Computed values

Q: What does r2SCAN give for an alpha-NbPd3(112) slab?
A: The workfunction is 4.8 eV.

Task: estimate the r2SCAN+rVV10 result for BiAlSe3 (Cmc2_1, No. 36).
Answer: V/N 28 Å^3/atom

Q: What does a hybrid's calculation of manganese's light (HSE06 ΔSCF on r2SCAN+U's structure, scaled to measurement) give for CaAgAsO4 (Cmcm)?
A: The Mn²⁺ emission energy is 2.21 eV.

Task: estimate the r2SCAN result for YNiPb (P6_3mc, No. 186).
Answer: bulk modulus K 84 GPa

Task: estimate the LDA result for Hf2B3 (Cmcm, No. 63).
Answer: modulus of rigidity (G) 215 GPa and Young modulus 498 GPa

Q: What does r2SCAN+rVV10 give for LiSbSe2 (C2/c, No. 15)?
A: The E_form is -0.7 eV per atom.

Q: What does r2SCAN+rVV10 give for a Cu2GeTe3(100) slab (Imm2, No. 44)?
A: The surface energy γ is 0.5 J m-2.

Q: What does r2SCAN+U+rVV10 give for Mg4NiO4(OH)2 (P-3, No. 147)?
A: The calculated energy band gap is 4.0 eV.

Task: estimate the r2SCAN result for CdCrO4 (I4_1/a, No. 88).
Answer: magnetization M 0.0 μ_B/atom

Q: What does r2SCAN give for V5SiB2 (I4/mcm, No. 140)?
A: The magnetization M is 0.0 μ_B/atom.

Q: What does HSE06 give for Al2CS (P-3m1, No. 164)?
A: The calculated smallest direct band-gap energy Eg,dir is 4.04 eV.

Task: estimate the r2SCAN result for Sc6Co5Ru (Immm, No. 71).
Answer: E_form -0.3 eV per atom

Q: What does DD-RSH-CAM give for Tb2SiO4Se (Pbcm, No. 57) (remark: 4f levels left out)?
A: The calculated energy band gap is 4.3 eV.

Task: estimate the derived from a search for surface states (r2SCAN) result for cubic perovskite SrSiO3.
Answer: surface-to-bulk band gap ratio (semilocal DFT) 96 %

Q: What does r2SCAN+rVV10 give for Li3GdI3Br3 (Cm, No. 8)?
A: The modulus of rigidity (G) is 11 GPa and the Young modulus is 27 GPa.

Task: estimate the r2SCAN result for a XA-type Fe2CoSi(110) slab.
Answer: O adsorption energy (r2SCAN) -0.771 eV